DFT results

At the DFT-HSE06 level, NaBiTi2O6 (P4/mmm) shows a calculated VBM–CBM gap of 3.41 eV. Experimentally, Bi0.5Na0.5TiO3 (rhombohedral perovskite, R3c) has a band gap of 3.3 eV. According to HSE06@PBE, ZnS (P63/mmc) has a calculated VBM–CBM gap of 1.35 eV. In experiments on ZnS (F-43m), the band gap is 3.7 eV (295 K, optical transmission).